DFT results

formula  symmetry  system  method  remark  result  measured
Ag2Cd (110) surface  No. 71  9.8 Å thick film  r2SCAN  -  density of states within about 0.2 eV of the Fermi level 0.334 states/eV per atom  -
ZnSe  -  -  HSE06  -  calculated band gap 2.29 eV  band gap 2.58 eV (298 K, direct)
Co3ZnSi5 (11-20) surface  No. 156  5.7 Å thick film  PBE  -  mean distance to the nearest neighbour 2.314 Å; distance between the film's outermost nuclei 4.293 Å; shortest distance between two atoms 2.282 Å  -
Zr2Ir (101) surface  No. 140  8.5 Å thick film  PBEsol  -  surface energy 1.98 J/m²  -
SiC7  P-43m  -  WC  -  transverse speed of sound in a polycrystal 10.03 km/s; elastic Debye temperature 1714 K  -
CaBi2Pb  No. 123  -  PBEsol  -  density of states within about 0.4 eV of the Fermi level 0.549 states/eV per atom  -
CaAu2Cd  -  thin (110)-oriented layer, thickness ~7 Å, In replacing the outermost Ca atoms  PBEsol  doubtful  density of states within about 0.2 eV of the Fermi level 0.300 states/eV per atom  -
TiNiGe  No. 62  -  vdW-DF-C09  -  calculated band gap 0.00 eV  -
Hf3TiO8  I-42m  neutral Hf vacancy (8-fold site), 24-atom cell  PBE  -  mean outward shift of the defect site's first shell of neighbours 0.257 Å; largest shift of a host atom 0.528 Å  -
MgSiN2  No. 156  -  PBE  -  calculated band gap 1.46 eV  MgSiN2 (wurtzite-type superstructure, orthorhombic, Pna21): band gap 5.6 eV (powder, X-ray absorption and emission spectroscopy)
CdZnS2  R3m  -  PBE+D3(BJ)  doubtful: it includes the strain energy of another functional's geometry  formation energy -0.73 eV per atom  -
GaAl2 (001) surface  No. 71  13.0 Å thick film  PBE  -  work function 4.20 eV  -